{"formula": "Cr8B3C", "sg": "P422", "xc": "r2SCAN-L", "volume [Å³ per atom]": 9.1}
{"formula": "MnAlSi", "sg": "#129", "xc": "PET-OMat-S (machine-learned potential)", "volume [Å³ per atom]": 13.9}
{"formula": "MgTe", "sg": "#36", "xc": "PET-OMAD-S (machine-learned potential)", "volume [Å³ per atom]": 33.3, "experiment": "MgTe (P63mc): volume = 33.00 Å³/atom (diffraction)"}
{"formula": "Ge", "sg": "#139", "xc": "DFT-r2SCAN", "volume [Å³ per atom]": 18.6, "experiment": "Ge (Fd-3m): volume = 22.63 Å³/atom (298 K, diffraction)"}
{"formula": "Sc₃Ru₂Ni", "sg": "#123", "xc": "DFT-PBEsol", "volume [Å³ per atom]": 15.7}
{"formula": "CsPb₂F₅", "sg": "#139", "xc": "SevenNet-l3i5 (machine-learned potential)", "volume [Å³ per atom]": 21.2}
{"formula": "A15 W₃Si", "xc": "DFT-PBEsol", "volume [Å³ per atom]": 14.7}
{"formula": "Ni₃Ag₆In₂", "sg": "#12", "xc": "PET-OMat-S (machine-learned potential)", "volume [Å³ per atom]": 16.4}
{"formula": "Y5AgIn4", "sg": "P4/mmm", "xc": "DFT-r2SCAN", "volume [Å³ per atom]": 25.9}
{"formula": "Y₂Ni₂Al", "sg": "#71", "xc": "DFT-r2SCAN", "volume [Å³ per atom]": 18.7}
{"formula": "Li₃Ca₃Zn₅Sn", "sg": "#44", "xc": "PET-MAD-S 1.6 (machine-learned potential)", "volume [Å³ per atom]": 21.2}
{"formula": "CaLa₂Pt₂", "sg": "#127", "xc": "PET-MAD-S 1.6 (machine-learned potential)", "volume [Å³ per atom]": 26.3}
{"formula": "Sr₂Mn₂SnO₈", "sg": "#12", "xc": "DFT-HSE06", "volume [Å³ per atom]": 13.3}
{"formula": "RhPt₃", "sg": "#166", "xc": "DFT-r2SCAN", "volume [Å³ per atom]": 14.9}
{"formula": "LaYNiCu", "sg": "#38", "xc": "DFT-PBEsol", "volume [Å³ per atom]": 21.4}
{"formula": "VNi₂Ru₂Si₃", "sg": "#115", "xc": "PET-OMat-S (machine-learned potential)", "volume [Å³ per atom]": 12.4}